Simulation summary

r²SCAN run on Ra₃Bi₂O₈ (R3̄m), (011̄5) surface plane finished: surface energy γ = 0.5 J m-2
r²SCAN run on Co₂FeGa (Fm3̄m), (331) surface plane finished: WF = 4.4 eV
r²SCAN run on MgHf₃O (Cmcm) finished: shear modulus = 79 GPa, Young's modulus of elasticity = 194 GPa
r²SCAN+rVV10 (on a learned potential's structures, which DFT didn't relax again where its forces were small, with any size correction from that potential's own relaxations) run on Pb₂InI₅ (I4/mcm) finished: I vacancy migration barrier along the lowest-energy path = 0.316 eV
the study of a defect in HSE06 (with r²SCAN's lattice and size correction) run on SnSiO₃ (P2/c), Sb at the Sn position (Sb_Sn) finished: donor level below the CBM (HSE06) = 0.79 eV, acceptor transition level of the defect above the valence band maximum (HSE06) = 2.68 eV, HSE06 energy separation between the deepest defect level and the nearest band edge = 0.79 eV
r²SCAN+U run on Fe(SeO₃)F (P2₁/c) finished: magnetic moment per atom = 0.0 Bohr magnetons per atom
r²SCAN run on RuSbS (P2₁/c) finished: high-frequency dielectric constant ε∞ (r2SCAN) = 18.11
r²SCAN+U run on Ca₂Nd₂FeNb₃O₁₄ (P2/c), F interstitial (Fᵢ) (remark: with one O atom pushed out of its site) finished: volume occupied by a single inserted F atom = -4.9 Å^3
r²SCAN run on Y₆Bi₁₇RhO₃₆ (P1), spin polarization neglected finished: calculated smallest direct gap = 1.78 eV
r²SCAN+rVV10 run on BaY2O2 (I4/mmm), (001) surface finished: surface energy γ = 0.8 J m-2
HSE06 run on V2O5 (Pnma) finished: calculated smallest direct gap = 3.73 eV [expt.: V2O5 (Pmmn): smallest direct gap 2.3 eV (powder, diffuse reflectance)]
r²SCAN+rVV10 run on monoclinic FeAsO₄ (P2₁/c) finished: maximum on-site magnetic moment = 3.79 Bohr magnetons, saturation magnetization = 0.00 T, energy gain of the FM state over the most stable alternative spin configuration = -49 meV per magnetic atom [expt.: ordered moment 4.01 μB (for Fe, 4.2 K, time-of-flight neutron powder diffraction)]
r²SCAN run on KSrBi₂O₆ (I4̄2m) finished: crystal density = 7.09 g/cm^3, energy above the convex hull of competing phases = 16 meV per atom, cohesion energy = 4.06 eV/atom, density of states at the Fermi level = 0.09 per eV per atom
r²SCAN run on BiIn2Te3 (Immm), (105) surface finished: surface energy γ = 0.2 J m-2
an optimally tuned hybrid (PBE-based, with a spin-orbit correction) run on Mg(IO₃)₂ (P2₁) finished: min. direct gap minus Eg (optimally tuned hybrid DFT) = 0.06 eV
r²SCAN+rVV10, against HSE06's band edges run on CuCd₂AlTe₄ (I4̄2m), Te vacancy (V_Te) finished: donor ionization energy ΔED from the conduction band edge = 1.46 eV, acceptor ionization energy = 1.25 eV, energy separation between the deepest defect level and the nearest band edge = 0.59 eV
r²SCAN run on Fe₈Al (I4/mmm) finished: cell volume per atom = 12 Å³/atom
r²SCAN with independent particles and HSE06's gap, at long wavelengths run on Cd₂Ge₂AsP₃ (C2), gap: HSE06, wavelength: 589, thickness: 500 finished: static refractive index in the independent-particle approximation = 3.27, independent-particle birefringence Δn in the long-wavelength limit = 0.025
r²SCAN run on Mn3CuAl4 (Pmmm) finished: cell volume per atom = 14 Å³/atom
r²SCAN run on Ti2Ge3 (Cmce), (010) surface finished: WF = 4.5 eV
r²SCAN run on Ta₈Sn (I4/mmm), (210) surface plane finished: surface energy γ = 2.3 J m-2
r²SCAN run on Rb₂CaF₄ (I4/mmm) finished: crystal density = 3.48 g/cm^3, energy above the convex hull of competing phases = 6 meV per atom, cohesion energy = 4.49 eV/atom
r²SCAN+rVV10 run on Hg₂Ir₂O₇ (Fd3̄m), (211) surface plane finished: surface energy γ = 1.6 J m-2
r²SCAN run on TiAg₂ (P4/nmm) finished: magnetic moment per atom = 0.0 Bohr magnetons per atom
the study of a defect (r²SCAN, against HSE06's band edges) run on stannite-type Cu₂HgSnSe₄, Zn interstitial (Znᵢ) finished: defect formation energy (DFE) with EF at the center of the band gap, under defect-favoring growth conditions = 1.39 eV, interstitial E_f at EF = Eg/2 (elemental chemical potential) = 0.22 eV
r²SCAN+rVV10 run on Hf₃Zn₃N (Fd3̄m) finished: formation energy = -0.8 eV/atom
r²SCAN run on pyrite-type SnO₂, (111) surface plane finished: surface energy γ = 1.3 J m-2
the study of adsorption in HSE06 (starting from r²SCAN's structures) run on Ti(CO₃)₂ (P2₁/c), (001) surface plane finished: adsorption energy E_ads of CO calculated with the HSE06 hybrid functional = -0.01 eV
r²SCAN+U+rVV10 run on ilmenite-type MnSnO₃ finished: shear modulus = 58 GPa, Young's modulus of elasticity = 156 GPa
r²SCAN run on CoAl₂ (Fd3̄m), (100) surface plane, spin polarization neglected finished: WF = 4.4 eV
r²SCAN+rVV10 run on In₃TeSe₃ (R3̄) (remark: with most of the surface rearranged) finished: elongation of the equilibrium morphology = 1, flatness of the Wulff polyhedron = 2.25, area fraction of the dominant facet family in the Wulff shape = 50 %, weighted surface energy of the Wulff shape = 0.25 J m-2, formation energy of a 5 nm nanoparticle = -0.431 eV/atom, sphericity of the Wulff shape = 0.80
HSE06 run on SiTeS (P2₁/c) finished: calculated energy band gap = 2.9 eV